| Formula | Symmetry | Case | Theory | Calculated VBM–CBM gap [eV] | measured |
|---|---|---|---|---|---|
| PbSnBi2 | Fm-3m | - | N12-SX | 0.00 | - |
| InScPt2Ga2 | P-3m1 | - | HSEsol | 0.00 | - |
| YTaN2O | Ima2 | - | HSEsol | 1.85 | YTaN2O (alloy, Pnma): band gap 2.1 eV (diffuse reflectance) |
| Y2FeC | Immm | AFM, alternating (001) planes | AM05 | 0.00 | - |